{"formula": "PbSb2O6-type SrSb2O6", "sg": "P-31m", "xc": "evGW0 from r2SCAN", "minimum direct band gap (evGW0) [eV]": 6.32}
{"formula": "Al2MgGeN4", "sg": "No. 31", "xc": "evGW0 from r2SCAN", "minimum direct band gap (evGW0) [eV]": 5.67}
{"formula": "In2ZnGeP4", "sg": "No. 121", "xc": "evGW0 from r2SCAN", "minimum direct band gap (evGW0) [eV]": 1.85}
{"formula": "CaZn2P2", "sg": "P-3m1", "xc": "evGW0 from r2SCAN", "minimum direct band gap (evGW0) [eV]": 2.18}
{"formula": "ZnMg2S3", "sg": "No. 9", "xc": "evGW0 from r2SCAN", "minimum direct band gap (evGW0) [eV]": 5.10}
{"formula": "T2-Al2MgC2", "xc": "evGW0 from r2SCAN", "minimum direct band gap (evGW0) [eV]": 4.17}
{"formula": "Ag3SbO4", "sg": "No. 76", "xc": "evGW0 from r2SCAN", "minimum direct band gap (evGW0) [eV]": 1.67}
{"formula": "B20 ruthenium monosilicide", "xc": "evGW0 from r2SCAN", "minimum direct band gap (evGW0) [eV]": 0.60, "measured": "band gap = 0.26 eV (electrical transport)"}
{"formula": "ZnGeAsP", "sg": "No. 24", "xc": "evGW0 from r2SCAN", "minimum direct band gap (evGW0) [eV]": 1.74}
{"formula": "Li5YS4", "sg": "Immm", "xc": "evGW0 from r2SCAN", "minimum direct band gap (evGW0) [eV]": 4.63}
{"formula": "GdFeO3-type RhBiO3", "xc": "evGW0 from r2SCAN", "minimum direct band gap (evGW0) [eV]": 1.66}
{"formula": "ordered Sc0.25Al0.75N", "sg": "No. 8", "xc": "evGW0 from r2SCAN", "minimum direct band gap (evGW0) [eV]": 5.76}
{"formula": "ordered Cd0.8Zn0.2S", "sg": "No. 160", "xc": "evGW0 from r2SCAN", "minimum direct band gap (evGW0) [eV]": 2.58}
{"formula": "AgAl3As2Te2", "sg": "P-4m2", "xc": "evGW0 from r2SCAN", "minimum direct band gap (evGW0) [eV]": 2.07}
{"formula": "Ruddlesden-Popper strontium orthotitanate", "sg": "No. 139", "xc": "evGW0 from r2SCAN", "minimum direct band gap (evGW0) [eV]": 4.76}
{"formula": "LiNbO3-type ZnSnO3", "sg": "R3c", "xc": "evGW0 from r2SCAN", "minimum direct band gap (evGW0) [eV]": 3.92, "measured": "band gap = 3.4 eV"}
{"formula": "BeHgS2", "sg": "No. 122", "xc": "evGW0 from r2SCAN", "minimum direct band gap (evGW0) [eV]": 2.92}
{"formula": "wolframite indium niobate", "xc": "evGW0 from r2SCAN", "minimum direct band gap (evGW0) [eV]": 5.50}
{"formula": "AlMg2AgSe4", "sg": "No. 121", "xc": "evGW0 from r2SCAN", "minimum direct band gap (evGW0) [eV]": 3.70}
{"formula": "BeZnSi2P4", "sg": "I-4", "xc": "evGW0 from r2SCAN", "minimum direct band gap (evGW0) [eV]": 2.24}
{"formula": "AlAgSiTe4", "sg": "No. 82", "xc": "evGW0 from r2SCAN", "minimum direct band gap (evGW0) [eV]": 2.79}
{"formula": "Al2C2N2", "sg": "No. 115", "xc": "evGW0 from r2SCAN", "minimum direct band gap (evGW0) [eV]": 4.07}